DFT results

According to r²SCAN, TaPd2Cu [Pmmn] has a formation energy of -0.3 eV per atom. According to r²SCAN, La3Si2O [C2/c] has a formation energy of -1.5 eV per atom. At the r2SCAN+rVV10 level, TiNbRu2 [Fm-3m] shows a formation energy of -0.5 eV per atom. According to HSEsol, MgCd7O8 [Cm] has a formation energy of -1.2 eV per atom. At the r2SCAN+rVV10 level, half-Heusler ZrRuSb shows a formation energy of -0.7 eV per atom. At the r²SCAN level, HoBi7Zn16V8O48 [P1] shows a formation energy of -2.0 eV per atom. According to r²SCAN, Sc6NiTe2 [P-62m] has a formation energy of -0.7 eV per atom. According to optB86b-vdW, PbS3 [P21/m] has a formation energy of -0.2 eV per atom. At the r²SCAN level, β-MgSO4 shows a formation energy of -2.1 eV per atom. In experiments on MgSO4 (Pnma), the formation enthalpy is -1290 kJ/mol (powder, 298.15 K, HCl solution calorimetry by Ko and Daut). At the r²SCAN level, Na2GdCl5 [Pnma] shows a formation energy of -2.3 eV per atom. At the r2SCAN+rVV10 level, Sr2Eu2In2N [I41/amd] shows a formation energy of -0.7 eV per atom. According to r²SCAN, UCo5 [R-3m] has a formation energy of 0.0 eV per atom. At the r²SCAN level, LaHfSbO6 [P312] shows a formation energy of -3.0 eV per atom. At the r2SCAN0 level, BaPdHf7O16 [P1] shows a formation energy of -3.5 eV per atom. At the HSEsol level, Cs16Ag7Nd8CuBr48 [Fm-3m] shows a formation energy of -1.7 eV per atom. At the GGA-PBEsol level, Mo2GaC MAX phase shows a formation energy of -0.2 eV per atom.